{"formula": "BaCa2Si3O9", "sg": "P-1", "xc": "an estimate of Ce³⁺'s light (r2SCAN+U ΔSCF and a learned potential's force constants)", "Ce(III) luminescence Stokes shift (est.) [eV]": 0.20, "est. emission FWHM per band (Ce³⁺ doublet, 300 K) [meV]": 186}
{"formula": "La4Al6O15", "sg": "C2/c, #15", "xc": "an estimate of Ce³⁺'s light (PBEsol ΔSCF and a learned potential's force constants)", "Ce(III) luminescence Stokes shift (est.) [eV]": 0.31, "est. emission FWHM per band (Ce³⁺ doublet, 300 K) [meV]": 227}
{"formula": "Y2ZnS4", "sg": "Pnma, #62", "xc": "an estimate of Ce³⁺'s light (PBEsol ΔSCF and a learned potential's force constants)", "Ce(III) luminescence Stokes shift (est.) [eV]": 0.29, "est. emission FWHM per band (Ce³⁺ doublet, 300 K) [meV]": 209}
{"formula": "alpha-BaZr(PO4)2", "xc": "an estimate of Ce³⁺'s light (PBEsol ΔSCF and a learned potential's force constants)", "Ce(III) luminescence Stokes shift (est.) [eV]": 0.14, "est. emission FWHM per band (Ce³⁺ doublet, 300 K) [meV]": 149}
{"formula": "LiYSiO4", "sg": "Pnma, #62", "xc": "an estimate of Ce³⁺'s light (PBEsol ΔSCF and a learned potential's force constants)", "Ce(III) luminescence Stokes shift (est.) [eV]": 0.20, "est. emission FWHM per band (Ce³⁺ doublet, 300 K) [meV]": 191}
{"formula": "KNa2GdBr6", "sg": "P21, #4", "xc": "an estimate of Ce³⁺'s light (r2SCAN+U ΔSCF and a learned potential's force constants)", "Ce(III) luminescence Stokes shift (est.) [eV]": 0.10, "est. emission FWHM per band (Ce³⁺ doublet, 300 K) [meV]": 120}
{"formula": "Ba(BrO3)2", "sg": "Fdd2", "xc": "an estimate of Ce³⁺'s light (PBEsol ΔSCF and a learned potential's force constants)", "Ce(III) luminescence Stokes shift (est.) [eV]": 1.07, "est. emission FWHM per band (Ce³⁺ doublet, 300 K) [meV]": 443}
{"formula": "Sr4Al6O12S", "sg": "I-43m, #217", "xc": "an estimate of Ce³⁺'s light (PBEsol ΔSCF and a learned potential's force constants)", "Ce(III) luminescence Stokes shift (est.) [eV]": 0.09, "est. emission FWHM per band (Ce³⁺ doublet, 300 K) [meV]": 122}
{"formula": "Ba2Zn2(PO4)2(SeO3)", "sg": "P21/c, #14", "xc": "an estimate of Ce³⁺'s light (r2SCAN+U ΔSCF and a learned potential's force constants)", "Ce(III) luminescence Stokes shift (est.) [eV]": 0.36, "est. emission FWHM per band (Ce³⁺ doublet, 300 K) [meV]": 235}
{"formula": "TlLaP2S6", "sg": "P21/c", "xc": "an estimate of Ce³⁺'s light (r2SCAN+U ΔSCF and a learned potential's force constants)", "Ce(III) luminescence Stokes shift (est.) [eV]": 0.22, "est. emission FWHM per band (Ce³⁺ doublet, 300 K) [meV]": 185}
{"formula": "Gd2Si2O7", "sg": "P21/c", "xc": "an estimate of Ce³⁺'s light (r2SCAN+U ΔSCF and a learned potential's force constants)", "Ce(III) luminescence Stokes shift (est.) [eV]": 0.30, "est. emission FWHM per band (Ce³⁺ doublet, 300 K) [meV]": 228}
{"formula": "Sr4As2O", "sg": "I4/mmm", "xc": "an estimate of Ce³⁺'s light (r2SCAN+U ΔSCF and a learned potential's force constants)", "Ce(III) luminescence Stokes shift (est.) [eV]": 0.19, "est. emission FWHM per band (Ce³⁺ doublet, 300 K) [meV]": 175}
{"formula": "SrGd2O4", "sg": "Pnma, #62", "xc": "an estimate of Ce³⁺'s light (PBEsol ΔSCF and a learned potential's force constants)", "Ce(III) luminescence Stokes shift (est.) [eV]": 0.28, "est. emission FWHM per band (Ce³⁺ doublet, 300 K) [meV]": 224}
{"formula": "Lu2ZrO5", "sg": "Cmcm", "xc": "an estimate of Ce³⁺'s light (r2SCAN+U ΔSCF and a learned potential's force constants)", "Ce(III) luminescence Stokes shift (est.) [eV]": 0.36, "est. emission FWHM per band (Ce³⁺ doublet, 300 K) [meV]": 260}